Calculated properties

| Formula | Space group | Case | experiment | Functional | Mean atomic volume [Å³/atom] |
|---|---|---|---|---|---|
| hexagonal Mn$_3$Ir | P6$_3$/mmc | biaxial ε$_∥$ = +0.8%, (11$\bar{2}$0) plane | - | PET-OMAD-S (machine-learned potential) | 11 |
| rhombohedral CaGa$_2$Sb$_2$ | R$\bar{3}$m | - | - | DFT (PBE) | 29 |
| orthorhombic Hf$_3$SnO$_8$ | Amm2 | - | - | DFT (PBE) | 12 |
| Al4SeS3 | Pm | - | - | r2SCAN meta-GGA | 24 |
| InGaBi2 | P3m1 | - | - | DFT (PBEsol) | 35 |
| rhombohedral PbSnS$_2$ | R$\bar{3}$m | - | - | DFT (PBE) | 26 |
| beta-quartz silica | - | biaxial ε$_∥$ = -1.2%, (0001) plane | unstrained SiO2 (P6222): volume 13.23 Å³/atom (diffraction) | DFT (PBEsol) | 14 |
| Sn2ZnO3 | C2/m | - | - | r2SCAN meta-GGA | 16 |
| orthorhombic TaReS$_2$Te$_2$ | Imm2 | - | - | DFT (PBEsol) | 22 |
| hexagonal PVSe$_4$ | P$\bar{6}$m2 | - | - | PBE+D3(BJ) | 20 |
| trigonal Ge$_2$ScGaTe$_5$ | P3m1 | - | - | rev-vdW-DF2 | 28 |
| delta′-NbN | P63/mmc | +1% uniaxial strain along [0001] | unstrained NbN (P63/mmc): volume 10.55 Å³/atom (diffraction) | DFT (PBEsol) | 10 |